Q: What does r2SCAN+D3(BJ)-ATM give for monoclinic GaInAu2O4 [C2/m]?
A: The enthalpy of formation is -1.2 eV atom⁻¹.

Task: estimate the DFT (PBE) result for C14 Laves phase Fe2Ti.
Answer: enthalpy of formation -0.3 eV atom⁻¹
When it is measured, the formation enthalpy is -81.6 kJ/mol (at 298 K, by solution calorimetry).

Q: What does MACE-MPA-0 (machine-learned potential) give for monoclinic Fe3CoB4 [Pm]?
A: The enthalpy of formation is -0.4 eV atom⁻¹.

Task: estimate the SevenNet-0 (machine-learned potential) result for a sheet of TiZr2S4Se2.
Answer: enthalpy of formation -1.4 eV atom⁻¹

Q: What does PET-OMat-S (machine-learned potential) give for RuCuAl [I4mm]?
A: The enthalpy of formation is -0.2 eV atom⁻¹.

Task: estimate the SevenNet-l3i5 (machine-learned potential) result for orthorhombic AlGaScN3 [Imm2].
Answer: enthalpy of formation -1.0 eV atom⁻¹

Q: What does DFT (r2SCAN) give for rhombohedral ZnPb6S7 [R-3m] (remark: doubtful: it includes the strain energy of another functional's geometry)?
A: The enthalpy of formation is -0.6 eV atom⁻¹.

Task: estimate the PET-OMat-S (machine-learned potential) result for trigonal Zn2SeTe [P3m1].
Answer: enthalpy of formation -0.6 eV atom⁻¹

Task: estimate the rev-vdW-DF2 result for monoclinic MoSnSe4 [P2/m].
Answer: enthalpy of formation -0.3 eV atom⁻¹

Task: estimate the WC result for LiNbO3-type FeTiO3 (remark: doubtful: it includes the strain energy of another functional's geometry).
Answer: enthalpy of formation -2.3 eV atom⁻¹
Experiment gives FeTiO3 (R-3) a formation enthalpy of -295.55 kcal/mol (298 K).

Q: What does PET-OMAD-S (machine-learned potential) give for rhombohedral B2NP [R3m]?
A: The enthalpy of formation is -0.4 eV atom⁻¹.

Q: What does DFT (PBE) give for tetragonal InScN2 [P4/mmm]?
A: The enthalpy of formation is -0.7 eV atom⁻¹.

Task: estimate the PET-MAD-S 1.6 (machine-learned potential) result for PdTa2P3F3 [Cm] (remark: doubtful: it includes the strain energy of another functional's geometry).
Answer: enthalpy of formation -1.2 eV atom⁻¹

Q: What does PET-OMat-S (machine-learned potential) give for trigonal PbSi7C8 [P3m1]?
A: The enthalpy of formation is 0.1 eV atom⁻¹.

Task: estimate the PET-MAD-S 1.6 (machine-learned potential) result for La2CdS4 [I-42d].
Answer: enthalpy of formation -2.0 eV atom⁻¹

Q: What does DFT (PBE) give for ScNbO4 [P21] (remark: doubtful: it includes the strain energy of another functional's geometry)?
A: The enthalpy of formation is -3.1 eV atom⁻¹.

Q: What does DFT (LDA) give for CdZn3O4 [Cm] (remark: doubtful: it includes the strain energy of another functional's geometry)?
A: The enthalpy of formation is -1.5 eV atom⁻¹.

Q: What does MACE-MPA-0+D3(BJ) (machine-learned potential) give for tetragonal ZrHfPb2O6 [I4mm]?
A: The enthalpy of formation is -2.7 eV atom⁻¹.

Task: estimate the AM05 result for CrSi2 [P6422] (remark: doubtful: it includes the strain energy of another functional's geometry).
Answer: enthalpy of formation -0.5 eV atom⁻¹
Experimentally, it has a formation enthalpy of -23.1 kcal/mol, or -0.334 eV/atom (298 K).

Task: estimate the DFT (LDA) result for BaEuTi2O6 [I-42m].
Answer: enthalpy of formation -3.5 eV atom⁻¹

Q: What does DFT (PBEsol) give for rhombohedral Pt3Co3Fe2 [R-3m]?
A: The enthalpy of formation is 0.0 eV atom⁻¹.

Task: estimate the DFT (PBE) result for Mg4Bi2BrCl [P2/m] (remark: doubtful: the cells may differ in a second way, such as a distortion that only some of them made, so their differences needn't come from the stated change).
Answer: enthalpy of formation -0.7 eV atom⁻¹

Task: estimate the SevenNet-l3i5 (machine-learned potential) result for hexagonal PtRu2 [P6_3/mmc].
Answer: enthalpy of formation 0.1 eV atom⁻¹

Q: What does r2SCAN+D3(BJ) give for NaCl-type CsCl?
A: The enthalpy of formation is -2.3 eV atom⁻¹.
Experiment gives CsCl (Pm-3m) a formation enthalpy of -443.1 kJ/mol (298.15 K, evaluated thermochemical data).

Task: estimate the DFT (PBE) result for orthorhombic Cu2MgO3 [Imm2].
Answer: enthalpy of formation -1.1 eV atom⁻¹

Q: What does SevenNet-l3i5 (machine-learned potential) give for MnCo2NiAl4 [Cmmm]?
A: The enthalpy of formation is -0.6 eV atom⁻¹.

Q: What does r2SCAN+SOC give for monoclinic MoW2Si6 [C2/m]?
A: The enthalpy of formation is -0.3 eV atom⁻¹.

Task: estimate the PET-OMat-S (machine-learned potential) result for LuSc4N5 [I4/m].
Answer: enthalpy of formation -2.0 eV atom⁻¹

Task: estimate the DFT (PBE) result for tetragonal ZrHfGe2O8 [I-4m2].
Answer: enthalpy of formation -2.6 eV atom⁻¹

Q: What does MACE-MPA-0+D3(BJ) (machine-learned potential) give for orthorhombic Ga4YN5 [Immm]?
A: The enthalpy of formation is -0.4 eV atom⁻¹.

Q: What does MACE-MPA-0 (machine-learned potential) give for hexagonal CoRh6Mn [P-6m2]?
A: The enthalpy of formation is 0.0 eV atom⁻¹.

Q: What does WC give for ZrWSi4 [C2/m] (remark: doubtful: it includes the strain energy of another functional's geometry)?
A: The enthalpy of formation is -0.4 eV atom⁻¹.